Simulation summary

According to HSE06 on r²SCAN geometries, Ga-doped In₂O₃ (Ia-3, 6.25% of In sites substituted, 1.9×10²¹ cm⁻³) (ordered neutral dopants, site CN = 6 (O neighbors), undoped-host lattice (r2SCAN), site sym. -3, w/o SOC) (remark: not checked against measurements; another form is close in energy, and other methods may prefer it) has a band velocity relative to the undoped band's (corrected for the array's band folding, conduction band, at the level that one electron per dopant would reach) of 0.99, a spectral weight kept by the unfolded band (conduction band, at the level that one electron per dopant would reach) of 99 %, a share of the band on Ga (conduction band, at the level that one electron per dopant would reach) of 2.3 % and a share of the band on the replaced atom before doping (conduction band, at the level that one electron per dopant would reach) of 3.4 %.

At the ωB97X-D3(BJ) level, the gas-phase abstraction IrH(CO)4 + CH3 → Ir(CO)4 + CH4 shows an activation entropy at 298 K and 1 bar (from separated reactants, doublet path) of -121.1 J/(mol K) and a zero-point contribution to the activation enthalpy (from separated reactants, doublet path) of 3.2 kJ/mol.

At the r2SCAN level, Oᵢ migration in Mo₃Si (Pm3̄n, No. 223) (rate-limiting transition state for 3D diffusion, O with 4 Mo and 1 Si neighbors) shows a vibrational energy ħω of O in the fixed host (lower of two modes across the path) of 62 meV and a vibrational energy ħω of O in the fixed host (higher of two modes across the path) of 100 meV.

At the HSE06 (partly with r²SCAN force constants) + T-matrix and Boltzmann transport level, Sb on In's site in zinc-blende InP (F-43m) (neutral, 1e20 defects/cm³) (remark: the same calculation in r2SCAN missed its lab check; from a small supercell, whose images affect the defect strongly; the force constants are rough) shows a mean phonon-defect scattering rate from the force-constant change alone (0.5 THz) of 1.5 ns⁻¹, a mean phonon-defect scattering rate from the force-constant change alone (1 THz) of 89 ns⁻¹, a mean phonon-defect scattering rate from the force-constant change alone (1.5 THz) of 160 ns⁻¹, a mean phonon-defect scattering rate from the force-constant change alone (2 THz) of 62 ns⁻¹ and a mean phonon-defect scattering rate from the force-constant change alone (3 THz) of 25 ns⁻¹.

At the r2SCAN level, an iron interstitial defect (Feᵢ) in AlN (q = +2) shows a distance from Fe to N (the 3 nearest N) of 2.07 Å, a stretching force constant between Fe and N (the 3 nearest N) of 6.4 eV/Å², a distance from Fe to N (the 4th to 6th nearest N) of 2.15 Å, a stretching force constant between Fe and N (the 4th to 6th nearest N) of 3.3 eV/Å², a distance from Fe to Al (the 3 nearest Al) of 2.18 Å and a stretching force constant between Fe and Al (the 3 nearest Al) of 11.1 eV/Å².

At the transition-state theory on rev-vdW-DF2//r²SCAN+rVV10 level, the etch step Cl2(g) → Cl (held as an anion, near the surface but with no covalent bond to it) + Cl (on its neighbour Si and a further Si), with the surface's Si-Si parted (the first reaction of Cl2 near the Si-Si back bond of (*Si)3SiCl) on Si(111) with a full layer of Cl, one on each top Si atom (simulation cell with a 1.15 nm² cross-section parallel to the surface) (remark: r2SCAN+rVV10 missed its lab check on barriers; another bond may react more easily) shows a log10 of the rate of crossing the barrier in s⁻¹ (from the gas at 1 Torr, per free site, 25 °C) of -21.6, a log10 of the rate of crossing the barrier in s⁻¹ (from the gas at 1 Torr, per free site, 250 °C) of -11.3, a log10 of the rate of crossing the barrier in s⁻¹ (from the gas at 1 Torr, per free site, 600 °C) of -5.6 and a log10 of the rate constant of crossing the barrier in s⁻¹ (from the adsorbed state, 25 °C) of -14.1.

According to rev-vdW-DF2, SiH₃Br adsorbed on the Si-terminated (101̄1) surface of hexagonal MoSi₂ has a zero-point energy change on adsorption of 0.02 eV, a net Bader charge on the adsorbate of 0.01 e, a work function change on adsorption (one adsorbate per 1.07 nm²) of -0.29 eV and a highest harmonic wavenumber of the adsorbate of 2202 cm-1.

At the r2SCAN level, an In atom (neighbours O at 2.05, 2.08, 2.09, 2.11 and 2.30 Å; nearest metal Zn at 3.06 Å; 4.64 Å from the defect) at an O vacancy (charge +1; the missing O was bonded to 2 In, 1 Ga and 1 Zn; nearest metals In at 1.8 Å, In at 2.1 Å, Ga at 2.1 Å, Zn at 2.7 Å and In at 3.1 Å) in amorphous InGaZnO4 (remark: not checked against measurements; a learned potential made the glass; this method's Ga and In couplings were 30 to 70% too small in two measured radicals; the isotropic part lacks core polarization) shows an isotropic ¹¹⁵In hyperfine coupling of 166 MHz, a principal ¹¹⁵In hyperfine value (smallest in size) of 159 MHz, a principal ¹¹⁵In hyperfine value (middle in size) of 160 MHz and a principal ¹¹⁵In hyperfine value (largest in size) of 180 MHz.

At the HSE06 (relaxed in HSE06) level, O vacancy in amorphous In–Ga–O with a cation ratio In:Ga of 1:5 (model 8 (180 atoms/cell), Fermi level at EC, reservoir ½O₂) (remark: a learned potential made the glass; not checked against measurements) shows a lowest formation energy plus long-range migration barrier (charge +2) of 4.23 eV.

At the RPBE level, Ag₂SrGe₂ (I4/mmm, No. 139) shows a lattice constant a of 4.5715 Å and a lattice constant c of 11.0047 Å. Experiment gives it a = 4.45, c = 10.85 Å (diffraction).

At the r2SCAN level, phosphorus on the zinc site (P_Zn) in ZnSe shows a Bader charge of the P atom (defect charge +3) of 0.54 e, a Bader charge of the P atom (defect charge +2) of 0.48 e, a Bader charge of the P atom (defect charge +1) of 0.47 e, a Bader charge of the P atom (defect charge 0) of 0.28 e and a Bader charge of the P atom (defect charge -1) of 0.04 e.

At the HSE06 level, In on Si's site in 4H-SiC (P63mc) (4H polytype, charge 0, spin 1/2, on the hexagonal site of Si, about C1 symmetry, nucleus: C with 4 Si at 1.88 to 1.89 Å, 5.93 Å from the atom with the most spin) shows an isotropic ¹³C hyperfine coupling a of 7.97 MHz, an axial ¹³C hyperfine coupling b (A∥ = a + 2b) of 8.99 MHz, a net spin on the atom (in its Voronoi cell) of 0.078 electrons, a net s spin on the atom (in its PAW sphere) of 0.003 electrons and a net p spin on the atom (in its PAW sphere) of 0.049 electrons.

According to B3LYP-D4/C-PCM, Sn-O bond breaking by HCl(aq) in SnO₂ modeled as a Sn(OH)₃-OSn(OH)₃ cluster (3 more waters included explicitly, 1 mol dm⁻³ etchant with its components already associated, metal first takes up the new ligand) (remark: this method missed its lab check; the metal has fewer neighbors than in many solids, so may react far more easily than its film; the metal may hold too few waters; ωB97M-V's barriers on metals are below measured ones; forms with a further bridge, which can be much lower, were left out) has a Gibbs energy rise at 25 °C (between the two points that set ωB97M-V's barrier) of 44.7 kJ/mol.

At the optB88-vdW//rev-vdW-DF2 level, the surface dissociation step AlClI* + * → AlCl* + I* on Al/Ni-terminated NiAl(110) (remark: the same calculation in rev-vdW-DF2 missed its lab check) shows an activation barrier from the adsorbed reactant of 0.35 eV.

At the r²SCAN + spin-orbit coupling + Boltzmann transport with a constant mean free path level, GaPdSc (Pnma, No. 62) (r2SCAN-optimized geometry with lattice parameters b < a < c) (remark: not checked against measurements) shows a transverse orbital magnetoresistance Δρ/ρ (averaged over three axes, with field times mean free path at 100 T nm) of 2.6 %, a transverse orbital magnetoresistance Δρ/ρ (averaged over three axes, with field times mean free path at 1000 T nm) of 56 %, a longitudinal orbital magnetoresistance Δρ/ρ (averaged over three axes, with field times mean free path at 100 T nm) of 0.89 % and a longitudinal orbital magnetoresistance Δρ/ρ (averaged over three axes, with field times mean free path at 1000 T nm) of 14 %.

According to ωB97M-V//PBE0-D3(BJ), the gas-phase reaction Ni(Me-amd)2 → Ni(Me-amd) + Me-amd (Me-amd: N,N'-dimethylacetamidinato) (remark: not checked against measurements; unsure, as CCSD(T) disagrees) has a bond dissociation enthalpy at 298 K of 346.1 kJ/mol, a Gibbs energy of reaction at 298 K and 1 bar of 284 kJ/mol, a Gibbs energy of reaction at 500 K and 1 bar of 238 kJ/mol and a Gibbs energy of reaction at 700 K and 1 bar of 193 kJ/mol.

According to optB88-vdW//rev-vdW-DF2, AlHI₂* → AlI₂* + H* on the Al-terminated Al₃Ta(110) surface (remark: this method puts whole depositions too far uphill) has a reaction energy (each species adsorbed separately) of 0.69 eV.

At the ωB97X-D3(BJ) level, gaseous HfCl(OMe)2⁻ (singlet, anion of: chlorodimethoxohafnium) shows a Hirshfeld charge on the Hf atom of 0.08 e, a Hirshfeld charge on the Cl atom of -0.38 e and a Hirshfeld charge on each methoxo ligand of -0.35 e.

According to DD-PBE0 on HSE06 geometries, titanium on the zirconium site (Ti_Zr) in monoclinic ZrO₂ (P2₁/c, No. 14) (charge state +2, total spin 1, approximate point group C1) (remark: a lower, rearranged state exists) has a net spin on all the O atoms of 2.11 electrons, a net spin on all the Ti atoms of -0.06 electrons and a net spin on all the Zr atoms of -0.05 electrons.

At the rev-vdW-DF2 level, scission of surface-bound N₂ to 2 surface-bound N atoms on the Al/Rh termination of RhAl(110) (remark: not checked against measurements) shows a reaction energy (each species adsorbed separately) of 0.64 eV.

At the LAK on r²SCAN geometries level, F-43m GaAs containing 8.1×10²⁰ cm⁻³ of Ge_As defects (3.7% of As sites) (periodic neutral impurities, r2SCAN lattice of the undoped host, spin-orbit coupling neglected) (remark: not checked against measurements) shows a Fermi level below the valence band edge (undoped host with as many holes in rigid bands) of 0.247 eV and a density of states at the Fermi level (undoped host with as many holes in rigid bands) of 5.2e+21 per eV per cm³.

According to r²SCAN+rVV10, the reaction SiMe3(NMe2) → SiMe3* + NMe2* (dissociative adsorption) on pristine wurtzite ZnO(101̄0) (cell cross-section 1.34 nm² parallel to the surface) has a Si-O distance at the transition state (a bond that the reaction forms) of 2.10 Å, a N-Zn distance at the transition state (a bond that the reaction forms) of 1.99 Å, a Si-N distance at the transition state (a bond that the reaction breaks) of 1.94 Å and a lower bound on the transition state's imaginary frequency of 82 cm-1.

At the RPBE//r²SCAN+rVV10 level, the etch reaction MnCl2(s) + 2 Hacac(g) → Mn(acac)2(g) + 2 HCl(g) of MnCl₂ bulk (R-3m) (remark: only r2SCAN+rVV10 has a lab check's verdict) shows an overall reaction energy per atom removed of 1.09 eV.

At the r²SCAN+rVV10 level, P substituting for Cu at the coincidence interface of Al-terminated θ-CuAl2(001) with two sheets of graphene (one solute atom per 1.08 nm², matched at 3:20 surface cells, rotated by 15°, graphene strained by 3.5% and -0.4%) (remark: the same calculation in r2SCAN missed its lab check; an idealized interface, with no sites tried inside the graphene) shows a Rice-Wang change in the work of separation per solute atom (negative if embrittling) (solute on the CuAl2 fracture surface) of -0.38 eV and a change in the work of separation per area (solute on the CuAl2 fracture surface) of -0.06 J/m².

According to PBEsol ΔSCF on r²SCAN+rVV10 geometries, a Cl atom (bonded to H, and to Si of the surface) of intact adsorbed HCl on pristine (0001) facet of β-phase Si₃N₄ (adsorption density 0.67 nm⁻²) (remark: not checked against measurements; the surface is metastable, as it has a lower form; at best metastable, as a reacted form is lower) has a core-level Cl 2p3/2 binding-energy shift (relative to Cl bonded to H in gaseous HCl) of 0.21 eV.

At the harmonic transition-state theory on rev-vdW-DF2 level, the reaction MoO2Cl2* → MoOCl2* + O* on Mo(110) precovered with 14.3 Zn per nm² (1.12 nm² cell) (remark: this method missed its lab check on clean surfaces' barriers; may be too fast, as any rise to the separated fragments isn't counted) shows a log10 of the forward rate constant in s⁻¹ (200 °C) of -1.6, a log10 of the forward rate constant in s⁻¹ (300 °C) of 0.9, a log10 of the forward rate constant in s⁻¹ (400 °C) of 2.6 and a log10 of the reaction probability per collision from the gas (300 °C) of -5.4.

According to harmonic transition-state theory on RPBE//rev-vdW-DF2, the reaction chain-C6* → CCCC* + C2* on Si-terminated TaSi2(10-12) (chain-C6: a chain of bare carbon atoms) has a log10 of the forward rate constant in s⁻¹ (200 °C) of 0.1, a log10 of the forward rate constant in s⁻¹ (300 °C) of 2.5, a log10 of the forward rate constant in s⁻¹ (400 °C) of 4.2 and a log10 of the backward rate constant in s⁻¹ (300 °C, per site at unit coverages) of 2.2.

At the r2SCAN level, a Zn atom (with a share of the trapped electrons; neighbours O at 1.96, 2.00 and 2.04 Å; nearest metal Ga at 2.46 Å; 1.52 Å from the defect) at an O vacancy (charge 0; the missing O was bonded to 1 In, 1 Ga and 2 Zn; nearest metals Ga at 1.5 Å, Zn at 1.5 Å, Zn at 2.3 Å, In at 2.7 Å and Ga at 3.4 Å) in a-InGaZnO (In:Ga:Zn = 1:3:2) (remark: such values missed their lab check; a learned potential made the glass; the sign means little, as η is near 1) shows a quadrupole coupling C_Q of ⁶⁷Zn of -12.8 MHz and a field-gradient asymmetry η of 0.93.

At the r²SCAN+rVV10 level, the reaction Ru(CO)3(dmbd·H)* + H2 → RuH(CO)3* + dmbd·H2 on methylated amorphous SiO2 (a model of SiOCH), with 2.8 Si-CH3 and 1.4 OH per nm², carrying the product of O-H* + Ru(dmbd)(CO)3 → O-Ru(CO)3(dmbd·H)* (cell footprint 1.45 nm²) (remark: not checked against measurements; one patch of a glass that a learned potential made; the slab may have a lower form) shows a reaction energy (from the separated reactants to the adsorbed products) of 0.09 eV, a reaction energy (from the separated reactants to the separated products) of 0.89 eV and a desorption energy of the gaseous product of 0.79 eV.

At the r²SCAN+rVV10 level, CH₃ adsorbed on the bare (111) facet of Cu (intact molecule, surface coverage 1.14 nm^-2) shows a deformation energy of the surface of 0.04 eV, a deformation energy of the adsorbate of 0.49 eV, an interaction energy of the deformed adsorbate and surface of -2.21 eV, a nonlocal dispersion term of the adsorption energy of -0.18 eV, a zero-point energy change on adsorption of 0.11 eV and a highest harmonic wavenumber of the adsorbate of 2991 cm-1.

According to r²SCAN+rVV10, a free-standing (100) film of 8 cation layers cut from body-centred tetragonal (P42/mnm) GaN (orientation given in the axes of a 5.5 × 5.5 × 3.2 Å cell, both faces clean) (remark: not checked against measurements) has a surface energy (mean of both faces) of 1.49 J/m2, an energy relative to the bulk wurtzite (P63mc) phase of 328.6 meV per cation, an energy of the crystal that it was cut from relative to the bulk wurtzite (P63mc) phase of 125.9 meV per cation and a magnitude of the difference between its faces' vacuum levels of 0.00 eV.

At the harmonic transition-state theory on RPBE//rev-vdW-DF2 level, the conversion of H₂O* + O* to 2 OH* on the Si-terminated Mo₅Si₃(110) slab shows a log10 of the forward rate constant in s⁻¹ (200 °C, per site at unit coverages) of 7.7, a log10 of the forward rate constant in s⁻¹ (300 °C, per site at unit coverages) of 8.4, a log10 of the forward rate constant in s⁻¹ (400 °C, per site at unit coverages) of 8.9 and a log10 of the backward rate constant in s⁻¹ (300 °C, per site at unit coverages) of 6.1.